Calculated properties

[r2SCAN] monoclinic Pb3Bi(PO4)3 (Cc), (1 1 0) facet: E_surf = 0.58 J/m²
[r2SCAN] tetragonal TmAgTe2: minimum anti-site pair energy = 1.04 eV
[r²SCAN+U] rutile FeF2 (P42/mnm), neutral Fe vacancy: vacancy-induced Δμ_tot = 2 μ_B
[r2SCAN] orthorhombic HfGaGe (Cmcm), (1 3 1) facet: workfunction = 4.05 eV
[r²SCAN+U] monoclinic CrSbF10 (P21/c) (remark: the magnetic order is undecided): net magnetization = 0.08 μB/atom
[r2SCAN] hexagonal Zr5AuSb3 (P63/mcm), spin-restricted: atomic volume = 21.6 A^3/atom
[r2SCAN] orthorhombic Ca3Au3In (Cmcm): net magnetization = 0.00 μB/atom
[r2SCAN] tetragonal Sr2MgWO6, (1 1 0) facet: E_surf = 1.32 J/m²
[r2SCAN] orthorhombic Zr2CoNi (Amm2): formation enthalpy = -0.34 eV/atom
[TASK] CuZn3InS5 (Cm): theoretical TASK lowest direct band gap minus fundamental band gap = 0.00 eV
[r²SCAN+rVV10] tetragonal Pd8Si (I4/mmm): net magnetization = 0.00 μB/atom
[r²SCAN+rVV10] double perovskite Ba2CaMoO6, (1 1 0) facet: ionization potential (IP) = 5.14 eV
[r2SCAN] Er2CoAl4Ge2 (I4/mmm): atomic volume = 17.9 A^3/atom
[HSE06+D3] monoclinic MgTeO4 (P2/c): net magnetization = 0.00 μB/atom
[r²SCANh] PbMg7Zn24O32 (P1): atomic volume = 11.9 A^3/atom
[r²SCAN+rVV10] Cu16Cd8Sn7GeTe32 (I-42m): atomic volume = 29.6 A^3/atom
[r2SCAN] GaAlN2 (P3m1), (10-10) surface: E_surf = 2.12 J/m²
[r2SCAN] marcasite-type RuAs2 (Pnnm): atomic volume = 16.9 A^3/atom [observed: volume = 16.61 Å³/atom (diffraction)]
[r2SCAN] monoclinic ordered Ta0.5Nb0.5ON (C2/m): formation enthalpy = -2.05 eV/atom
[r²SCAN+rVV10] orthorhombic Ge2Te2S (Cmc21), (1 1 0) facet: E_surf = 0.35 J/m²
[r²SCAN+rVV10] monoclinic BaMg11Hg (C2/m): atomic volume = 24.6 A^3/atom
[r2SCAN] zircon ScVO4, neutral missing vanadium atom, μ_V at the V-rich limit: E_form = 12.67 eV
[r²SCAN+U+rVV10] Bi2NiO6 (P42/mnm): net magnetization = 0.00 μB/atom
[HSE06] trigonal InSiS3 (P-31m): theoretical minimum direct energy gap = 2.93 eV, theoretical electronic band gap Eg with SOC included = 2.11 eV